DFT results

Q: What does r2SCAN+rVV10 give for SnSe (#87)?
A: The calculated E_g^dir is 1.458 eV.
Experimentally, SnSe (orthorhombic (GeS-type, Pnma)) has a smallest direct gap of 1.07 eV (single crystal, 20 K, photoreflectance).

Task: estimate the r2SCAN+D4+SOC result for Hg4MgSTe4 (#44) (remark: doubtful: the gap is so narrow that the bands may be crossed or inverted).
Answer: calculated E_g^dir 0.031 eV

Q: What does HSE06 give for Al3In2P3As2 (#44)?
A: The calculated E_g^dir is 1.983 eV.

Task: estimate the HSE06 result for a (010)-oriented surface of Ga3NPAs (#44) (d_slab = 3.7 Å).
Answer: calculated E_g^dir 1.414 eV

Q: What does HSE06 give for CoAgRb2Cl6 (#164)?
A: The calculated E_g^dir is 2.776 eV.

Q: What does HSE06 give for a (010)-oriented surface of Ga2SSe2 (#8) (d_slab = 9.4 Å)?
A: The calculated E_g^dir is 2.889 eV.

Q: What does HSE06+D3(BJ) give for Bi2PoSe2 (R3m)?
A: The calculated E_g^dir is 0.616 eV and the hole conductivity effective mass (directional harmonic mean) is 0.247 mₑ.

Task: estimate the AM05 result for a slab model of the (10-10) surface of Ag2LaLiP2 (slab thickness of about 15 Å, indexed in the ordered cell, Ag atoms nearest the surface replaced with Au) (remark: doubtful: the gap is so narrow that the bands may be crossed or inverted).
Answer: calculated E_g^dir 0.283 eV

Q: What does BEEF-vdW give for a (010)-oriented surface of MoBa3O6 (#12) (d_slab = 9.1 Å) (remark: doubtful: the cells may differ in a second way, such as a distortion that only some of them made, so their differences needn't come from the stated change)?
A: The calculated E_g^dir is 1.749 eV.

Q: What does HSE06 give for the (010) surface of In5P2As2Sb (Cm) (6.5 Å film)?
A: The calculated E_g^dir is 1.424 eV.

Q: What does r2SCAN give for a (11-20)-oriented surface of TlLaSSe (#160) (d_slab = 8.6 Å)?
A: The calculated E_g^dir is 2.433 eV.

Q: What does HSE06 give for a (010)-oriented surface of CdAg2SiSeTe3 (#8) (d_slab = 13.1 Å)?
A: The calculated E_g^dir is 1.489 eV.

Q: What does HSE06 give for a (110)-oriented surface of PdCoLaP2 (#129) (d_slab = 4.1 Å) (remark: doubtful)?
A: The calculated E_g^dir is 0.589 eV.

Task: estimate the WC result for a (001)-oriented surface of TlCO2H (#52) (d_slab = 8.7 Å).
Answer: calculated E_g^dir 3.123 eV

Task: estimate the HSE06 result for the (100) surface of NaLaTiO4 (P4/nmm) (7.5 Å film).
Answer: calculated E_g^dir 4.739 eV

Q: What does LDA give for a (010)-oriented surface of Ga3In2P4As (#8) (d_slab = 6.0 Å)?
A: The calculated E_g^dir is 0.796 eV.

Task: estimate the r2SCAN result for a (10-10)-oriented surface of Sn2Ca6O (#164) (d_slab = 11.9 Å).
Answer: calculated E_g^dir 0.366 eV

Task: estimate the r2SCAN+D3(BJ) result for a (001)-oriented surface of CdCa2O3 (#71) (d_slab = 20.0 Å).
Answer: calculated E_g^dir 1.948 eV

Q: What does HSE06+D3 give for a 2D form of In3Bi2SbTe9 (#8) (1 monolayer)?
A: The calculated E_g^dir is 1.083 eV.

Task: estimate the LDA result for CdRb2Cl2Br2 (#139).
Answer: calculated E_g^dir 2.725 eV

Task: estimate the r2SCAN result for a (11-20)-oriented surface of AlInSbAs (#156) (d_slab = 4.3 Å).
Answer: calculated E_g^dir 2.028 eV

Q: What does HISS give for AlCoTaLi (#216)?
A: The calculated E_g^dir is 2.096 eV and the hole conductivity effective mass (directional harmonic mean) is 0.427 mₑ.

Task: estimate the r2SCAN result for the (100) surface of Li2GeF6 (P42/mnm) (9.2 Å film).
Answer: calculated E_g^dir 4.020 eV

Q: What does HSE06 give for SnInScF6 (#143)?
A: The calculated E_g^dir is 4.422 eV.

Task: estimate the HSE06 result for a (11-20)-oriented surface of AuKCl2 (#194) (d_slab = 9.9 Å).
Answer: calculated E_g^dir 4.829 eV

Task: estimate the HSE06 result for a (10-11)-oriented surface of Ca3N2 (#164) (d_slab = 14.8 Å).
Answer: calculated E_g^dir 1.744 eV
When bulk Ca3N2 (α, anti-bixbyite, Ia-3) is measured, the band gap is 1.55 eV.

Q: What does TASK give for a (100)-oriented surface of AlGaAsSb (#25) (d_slab = 18.8 Å)?
A: The calculated E_g^dir is 1.393 eV.

Q: What does PBEsol give for a (010)-oriented surface of monoclinic RuP4 (d_slab = 4.7 Å)?
A: The calculated E_g^dir is 0.324 eV.
As measured, bulk RuP4 (r, CdP4 type, P21/c) has a band gap of 0.38 eV (powder, 300 to 500 K, thermal gap, twice the resistivity activation energy, resistivity vs temperature).

Q: What does TASK give for ZnCd3S3Te (#160)?
A: The calculated E_g^dir is 2.209 eV.

Task: estimate the AM05 result for a (010)-oriented surface of LaRb3Cl6 (#12) (d_slab = 12.0 Å).
Answer: calculated E_g^dir 4.327 eV

Q: What does HISS+SOC give for the (11-20) surface of AgGaTe2 (R3m) (8.9 Å film)?
A: The calculated E_g^dir is 1.530 eV.
As measured, bulk AgGaTe2 (chalcopyrite, I-42d) has a band gap of 1.32 eV (300 K).

Task: estimate the HSE06 result for HgCd2S2Te (#119).
Answer: calculated E_g^dir 0.973 eV and hole conductivity effective mass (directional harmonic mean) 0.234 mₑ